tetragonal IrCuAl2 (P4/mmm, no. 123) by PBE => volume 13.6 Å³ per atom
B2NP (P3m1), +2.4% uniaxial strain along [1-100] by PBEsol => volume 8.8 Å³ per atom
Al2BP3 (I-4m2), +1% uniaxial strain along [100], other dimensions held by r2SCAN => calculated smallest direct gap 1.207 eV
cubic zinc(II) oxide (ZnO) (F-43m, no. 216), +2% equibiaxial strain in (111) by PBE+D4+U => energy relative to the unstrained cell 6.887 meV/atom, mean in-plane stress, positive in tension 5.383 GPa
hexagonal TaHf2N3 (P-6m2, no. 187) by PET-MAD-S 1.6 (machine-learned potential) => volume 11.4 Å³ per atom
cubic indium(I) chloride (InCl) (Fm-3m, no. 225) by PBE => mean electron mass 0.30 electron masses
fluorite-type PtGa2 (Fm-3m) by PBEsol => volume 17.3 Å³ per atom [lab value: volume 17.21 Å³/atom (diffraction)]
B1 scandium mononitride, under uniaxial strain of +2% in the [001] direction by r2SCAN => density 4.253 g/cm³, mean distance to the nearest neighbour 2.240 Å, shortest distance from Sc to its first shell of neighbours 2.240 Å, longest distance from Sc to its first shell of neighbours 2.294 Å, mean transverse strain -0.405 % [lab value: unstrained ScN (cubic, Fm-3m): density 4.21 g/cm³ (theoretical density)]
cubic barium fluoride (Fm-3m, no. 225), under uniaxial strain of +2.4% in the [001] direction by WC => energy relative to the unstrained cell 2.345 meV/atom, uniaxial stress, positive in tension 1.609 GPa
perovskite potassium magnesium trifluoride (Pm-3m, no. 221), +2.4% equibiaxial strain in (001) by GW (G0W0@PBE) => calculated smallest direct gap 11.43 eV
tetragonal ordered Sr0.5Ca0.5 (P4/mmm, no. 123) by PBEsol => bulk modulus 15 GPa
tetragonal ScGaAl2N4 (P-42m, no. 111), +2.4% equibiaxial strain in (001) by PBEsol => lattice constant a 4.619 Å, lattice constant c 4.418 Å, density 3.959 g/cm³, mean distance to the nearest neighbour 1.950 Å, shortest distance from Al to its first shell of neighbours 1.926 Å, longest distance from Al to its first shell of neighbours 1.926 Å
trigonal magnesium antimonide (Mg3Sb2) (P-3m1, no. 164), -1.5% equibiaxial strain in (0001) by LAK => calculated smallest direct gap 1.784 eV
beta-PdCu, +2.4% biaxial strain in (001), no Poisson relaxation by MEAM (force field) (remark: without LO-TO splitting) => top optical phonon 155 cm⁻¹
BiScInN3 (I4mm) by PBEsol => volume 13.7 Å³ per atom
O3-NaRhO2, +2% equibiaxial strain in (0001) by PET-MAD-S 1.6 (machine-learned potential) => volume 10.8 Å³ per atom [lab value: unstrained NaRhO2 (R-3m): volume 10.75 Å³/atom (diffraction)]